DFT results

At the r²SCAN+rVV10 level, Sr5MnS6 in C2/m shows a F_vib(50 K) of 29 meV per atom, a F_vib(100 K) of 25 meV per atom, a F_vib(200 K) of 5 meV per atom, a F_vib(298 K) of -26 meV per atom, a F_vib(600 K) of -164 meV per atom and a F_vib(1000 K) of -407 meV per atom. At the r2SCAN level, RuSbO4 in I41md (at 300 K) shows an a-axis lattice thermal conductivity of a single 100 nm grain of 17 W/(m K), a κL along b in a single 100 nm grain of 17 W/(m K) and a κL along c in a single 100 nm grain of 24 W/(m K). At the r2SCAN level, Zn(OH)2 in P212121 shows a highest polar longitudinal optical phonon frequency of 3444 1/cm. At the r²SCAN+U level, Cu2CoCrO4 in P-3m1, #164 shows a F_vib(50 K) of 73 meV per atom, a F_vib(100 K) of 72 meV per atom, a F_vib(200 K) of 64 meV per atom, a F_vib(298 K) of 49 meV per atom, a F_vib(600 K) of -31 meV per atom and a F_vib(1000 K) of -192 meV per atom. At the r²SCAN+rVV10 level, TbAg(C2O4)(SO4)·H2O in C2/m, #12 shows a ΔHf of -1.69 eV atom⁻¹. According to r2SCAN, magnesium oxide (MgO) has a pressure coefficient of the highest-frequency mode of 5.7 cm-1/GPa, a Grüneisen parameter γi of the highest-wavenumber mode of 2.36, a minimum mode Grüneisen parameter γ_min (ω ≥ 50 cm-1) of 2.36 and a bulk modulus of 167 GPa. In the lab, it shows a bulk modulus of 160 GPa (NaCl-type cubic, powder, 300 K, synchrotron XRD in diamond-anvil cell). According to r2SCAN, CaNi4As3 in P4/mmm, #123 has a phonon energy ħω below which 50% of the resistivity ρ(77 K) arises of 8.7 meV. According to r2SCAN, RbSr4(BO3)3 in Ama2, #40 (at 600 K) has a lattice thermal conductivity of 0.92 W/(m K), an isotopically pure lattice thermal conductivity of 0.93 W/(m K), a phonon thermal conductivity for a grain size of 100 nm of 0.87 W/(m K), a phononic thermal diffusivity of 0.34 mm²/s, a CV of 2.68 MJ/(m³ K) and a heat-capacity-weighted anharmonic linewidth (% of frequency) of 7.3. According to r²SCAN+rVV10, CsTl2CdCl5 in I4/mcm, #140 has a one-dimensional rms displacement of Cs atoms at 0 K of 0.052 Å, a one-dimensional rms displacement of Tl atoms at 0 K of 0.051 Å, a one-dimensional rms displacement of Cd atoms at 0 K of 0.049 Å and a one-dimensional rms displacement of Cl atoms at 0 K of 0.070 Å. According to r2SCAN, Cd2(SeO3)F2 in Pnma, #62 has a F_vib(50 K) of 53 meV per atom, a F_vib(100 K) of 49 meV per atom, a F_vib(200 K) of 35 meV per atom, a F_vib(298 K) of 11 meV per atom, a F_vib(600 K) of -99 meV per atom and a F_vib(1000 K) of -302 meV per atom. At the r²SCAN+rVV10 level, K2Hg3Ge2S8 in C2 (at 300 K) shows an a-axis lattice thermal conductivity of a single 100 nm grain of 0.73 W/(m K), a κL along b in a single 100 nm grain of 0.48 W/(m K) and a κL along c in a single 100 nm grain of 0.71 W/(m K). According to HSE06 + SOC, p-type transport in SrSb2 in P21/m, #11 has a maximum PF/τ at room temperature with a Seebeck coefficient of at least 100 μV/K in magnitude of 4.4 ×10¹⁰ W/(m K² s) and a maximum PF/τ at 600 K with a Seebeck coefficient of at least 100 μV/K in magnitude of 17 ×10¹⁰ W/(m K² s).